First-principles data

Experiment gives unstrained Pt3V (Pm-3m) a volume of 14.49 Å³/atom (diffraction). DFT-PBE predicts that Cu3Au-type Pt$_3$V (ε$_{biax}$ = -1% in the (111) plane) has a volume of 14.8 Å³/atom. MACE-MPA-0+D3(BJ) (machine-learned potential) predicts that tetragonal Hf$_2$SiN$_4$ in I$\bar{4}$2d (ε$_{biax}$ = -1.2% in the (001) plane) has a volume of 11.9 Å³/atom.